Simulation summary

Crystal; Space group; Functional; Result; measured
ZrCo2RuB; #123; r2SCAN meta-GGA; "d(log moment)/d(log volume) 3.30; bulk modulus B 206 GPa"; -
BaRhIrGe2; #119; r2SCAN meta-GGA; "Ba 5d partial density of states at the Fermi level per eV per Ba atom 0.15; Rh 4d partial density of states at the Fermi level per eV per Rh atom 0.20; Ir 5d partial density of states at the Fermi level per eV per Ir atom 0.19; Ge 4s partial density of states at the Fermi level per eV per Ge atom 0.036; Ge 4p partial density of states at the Fermi level per eV per Ge atom 0.18"; -
Y5ScAs6; #12; r2SCAN meta-GGA; scandium electric field gradient (Vzz) -0.01 ×10²¹ V/m²; -
Na2Ni(SeO4)2·2H2O; #2; r2SCAN+U; "rigidity modulus 26.2 GPa; Young's modulus of elasticity 67.0 GPa; ν 0.28; crystal density 3.51 g/cm^3; bulk modulus B 48.6 GPa; universal anisotropy index A^U 0.72"; -
Hf9InAl2; #123; r2SCAN meta-GGA; density of electronic states at εF 0.78 per eV per atom; -
AgGe2BO6; #15; r2SCAN meta-GGA; "C44 40.8 GPa; C55 44.3 GPa; C66 49.2 GPa; C15 6.4 GPa; C25 -22.9 GPa; C35 -19.5 GPa"; -
AlH2P3O10·2H2O; #13; r2SCAN+rVV10; "Al 3p orbital occupancy per atom 0.8; centre of gravity of the occupied Al 3p states with respect to the top of the valence band -5.32 eV; H 1s orbital occupancy per atom 0.4; centre of gravity of the occupied H 1s states with respect to the top of the valence band -6.50 eV; P 3p orbital occupancy per atom 1.1; centre of gravity of the occupied P 3p states with respect to the top of the valence band -5.58 eV"; -
Na2AcIO6; #14; r2SCAN meta-GGA; "mh* (⊥ ab plane) 1.8 m_0; hole eff. mass (b direction) 5.5 m_0; hole eff. mass (a direction) 6.9 m_0"; -
LaCoNi2; #160; r2SCAN meta-GGA; "plasma frequency ωp 3.45 eV; vF,rms 4.03 ×10⁵ m/s; electrical resistivity times electron MFP 19.8 ×10⁻¹⁶ Ω m²; minimum unscreened plasma frequency 2.15 eV; maximum Drude plasma frequency 3.94 eV; electrical resistivity times electron mean free path (ρ·λ) for transport along the best axis 15.7 ×10⁻¹⁶ Ω m²"; -
SrCaPt2Sn4; Amm2; r2SCAN meta-GGA; "Sr 4d partial density of states at the Fermi level per eV per Sr atom 0.24; Ca 3d partial density of states at the Fermi level per eV per Ca atom 0.21; Pt 5d partial density of states at the Fermi level per eV per Pt atom 0.17; Sn 5s partial density of states at the Fermi level per eV per Sn atom 0.068; Sn 5p partial density of states at the Fermi level per eV per Sn atom 0.27"; -
NaCr2PaO8; #119; r2SCAN shifted to the HSE06 gap; "calculated onset energy in excess of the band gap Eg 0.11 eV; threshold energy for direct absorption of 10 per micrometer 2.61 eV; α at 589 nm (direct transitions only) 0.00 per μm; ideal PCE at 0.5 μm absorber thickness (direct transitions only) 10.0 %"; -
CaIn6Sn; P4/mmm; r2SCAN meta-GGA; "C11 47.3 GPa; C12 33.8 GPa; C13 41.3 GPa; C33 51.6 GPa; C44 17.2 GPa; C66 9.5 GPa"; -
MgIrP; #189; r2SCAN meta-GGA; crystal density 9.40 g/cm^3; -
YMnNi4; #216; r2SCAN meta-GGA; "local magnetic moment on Y -0.07 μ_B; local magnetic moment on Mn 4.14 μ_B; local magnetic moment on Ni 0.45 μ_B"; -
BiAlO3; #99; r2SCAN shifted to the HSE06 gap+SOC; "long-wavelength refractive index 2.32; optical permittivity ε_opt 5.38; refractive index n (λ = 589 nm) 2.43; Δn (long-wavelength limit) 0.216; birefringence at 589 nm 0.275; constringence 15"; -
LaVO3; #74; r2SCAN meta-GGA; site-averaged V spin moment (incl. induced contributions) 1.95 μ_B; -
ordered Zr3In0.5Al0.5; #123; r2SCAN meta-GGA; "unsigned quadrupole coupling constant (QCC) of Al 0.742 MHz; highest nuclear quadrupole resonance frequency of aluminum 0.223 MHz"; -
CdCoBr4; C2221; r2SCAN+U+rVV10; "hole eff. mass (b direction) 3.8 m_0; hole eff. mass (a direction) 4.4 m_0; c-axis hole effective mass 8.8 m_0"; -
Al(SeO4)F; #15; HSE06 hybrid DFT; calculated Eg 5.8 eV; -
Mn2Ga2Sn; #12; r2SCAN meta-GGA; "Sn 5s orbital occupancy per atom 1.4; occupied Sn 5s band centre relative to EF -8.13 eV; Sn 5p orbital occupancy per atom 2.8; occupied Sn 5p band centre relative to EF -3.68 eV"; -
IrAl3; P42/mnm; r2SCAN meta-GGA; "average QTAIM charge of Ir -5.10 e; average QTAIM charge of Al 1.70 e"; -
C10H22O2Sn; #2; r2SCAN+SOC; "spin splitting of the valence band 0.00 meV; k-linear spin-splitting coefficient of the valence band 0.00 eV Å; conduction-band spin splitting 0.00 meV; conduction-band spin-splitting constant α 0.00 eV Å"; -
C4H6PtS6; P21/c; r2SCAN+rVV10; volume 14 Å³/atom; volume = 14.90 Å³/atom (100 K, diffraction)
SrIr4Ge6; #121; r2SCAN meta-GGA; ΔHf -0.5 eV/atom; -